DFT results

According to MACE-MPA-0 (machine-learned potential), CaYO4 (space group Cm) has a min. optical phonon freq. at Γ (imag. as negative) of 128.8 cm⁻¹. According to DFT-PBEsol, PtZn3 (space group Pmmn) has a min. optical phonon freq. at Γ (imag. as negative) of 71.76 cm⁻¹. At the DFT-r2SCAN level, Pb substituting for Ag (site 2 of 4) in Ag7Cu2 (space group P-3m1) (1 in 28) shows an a of 2.879 Å, a c-axis lattice parameter of 20.54 Å, a ⟨d⟩ from the doped site to its 12 NNs of 2.918 Å and a ΔV/V (per-atom volumes) of 1.851 %. According to DFT-r2SCAN, IrCu2 intermetallic (space group P-3m1) has a DOS within ~0.2 eV of EF of 0.642 states/eV per atom and a ⟨vF⟩ of 4.450 10⁵ m/s. According to DFT-r2SCAN, magnesium cerium silicide (MgCe2Si2) (space group P4/mbm) (remark: doubtful: the average over energy may be far from the value at the Fermi level itself, and can even change the other way) has a spin polarization around the Fermi energy of 71.90 %. At the PET-OMat-S (machine-learned potential) level, the neutral point defect V_Cd in Mg2CdTeO6 (space group R3) (40-atom cell, from the pure elements) shows a defect formation enthalpy ΔHf of 4.92 eV. At the DFT-PBEsol level, the point defect Au_Ir (next to 3 Co and 9 Ir) in Ir3Co intermetallic (space group C2/m) (1 in 27) shows a DOS within ~0.4 eV of EF of 1.073 states/eV per atom, a spin polarization around the Fermi energy of -12.38 %, a net spin magnetisation per cell of 13.93 Bohr magnetons and a highest spin magnetic moment among all atomic sites of 1.579 Bohr magnetons. At the HISS+SOC level, a thin film exposing the (0001) face of Ir (about 13 Å thick, with Pt for the outermost Ir) shows an E_vac − EF of 5.73 eV. At the DFT-PBEsol level, a free-standing 2D crystal of zirconium vanadium telluride (ZrVTe4) shows a DOS within ~0.4 eV of EF of 0.650 states/eV per atom, a spin polarization around the Fermi energy of 40.12 % and a highest spin magnetic moment among all atomic sites of 1.394 Bohr magnetons. According to r2SCAN+SOC, the point defect Li_Mg (4-fold site) in ordered Mg2.5Zn0.5Ga (space group P6_3/mmc) (1 in 30) has a DOS within ~0.4 eV of EF of 0.249 states/eV per atom. At the DFT (LDA) level, vanadium selenide (VSe2) (space group P-6m2) shows a total magnetic moment per atom of 0.22 μB per atom. According to DFT-HSE06, the neutral point defect Mg_i in KMg4Bi3 intermetallic (space group P4/mmm) (32-atom cell) has a computed widest band gap in the vicinity of the Fermi level of 0.314 eV and a computed gap between the highest occupied and lowest unoccupied levels of 0.000 eV. According to DFT-r2SCAN, the point defect Na_In in damiaoite (PtIn2) (1 in 16) has an a of 6.412 Å, a ⟨d⟩ from the doped site to its 4 NNs of 2.865 Å and a ΔV/V (per-atom volumes) of 0.404 %. According to DFT-HSE06, the (11-20) facet of rubidium hafnium fluoride (Rb2HfF6) (space group P-3m1) (9.1 Å film) has an E_vac − E_CBM of 1.77 eV. Experiment gives CdSnP2 (I-42d) a = 5.9 Å. According to DFT-r2SCAN, chalcopyrite CdSnP2 (space group I-42d) has an a of 5.933 Å and a c-axis lattice parameter of 11.60 Å. According to DFT-r2SCAN, the neutral point defect He_i in palladium silver gallium fluoride (PdAg2GaF6) (space group P-1) (30-atom cell) has a greatest distance moved by any host atom of 0.421 Å. At the DFT-PBEsol level, the (010) surface of V5Co (space group Cmmm) (12.2 Å film) shows a DOS within ~0.2 eV of EF of 1.327 states/eV per atom. At the DFT-HSE06 level, the (110) surface of InGaBi2 (space group I-42d) (6.9 Å film) (remark: doubtful: it includes the strain energy of another functional's geometry) shows a surface energy per unit area of 0.34 J m⁻². According to SevenNet-l3i5 (machine-learned potential), potassium hafnium oxide (KHfO3) (space group C2/c) (remark: without LO-TO splitting) has a top zone-centre optical mode of 897 cm⁻¹. At the DFT-PBEsol level, the β-Ni2P2O7(1 1 0) surface (9.9 Å film) (remark: not the ground state) shows an E_vac − E_CBM of 5.95 eV. At the DFT-r2SCAN level, the neutral point defect V_O (site 2 of 3) in FeSO4 (space group Pmn2_1) (24-atom cell) (remark: not the ground state) shows a computed gap between the highest occupied and lowest unoccupied levels of 0.986 eV. At the DFT-PBEsol level, the (11-20) surface of Pb2CdSeTe2 (space group P3m1) (10.9 Å film) shows a surface energy per unit area of 0.35 J m⁻². At the SevenNet-l3i5 (machine-learned potential) level, Ru2Co2CuAl5 intermetallic (space group P4/mmm) shows a polycrystalline shear modulus in the Voigt-Reuss-Hill approximation of 59.89 GPa, an E_VRH of 160.1 GPa, an elastic tensor component C11 of 242.6 GPa, an elastic tensor component C12 of 137.5 GPa, an elastic tensor component C13 of 129.8 GPa and an elastic tensor component C33 of 202.4 GPa. As measured, GeS (Pnma) has a band gap of 1.6 eV (nanostructure, 60 layers, absorption edge). According to HSEsol, a sheet of GeS (space group P3m1) (1 layer) has a computed energy gap of 3.20 eV.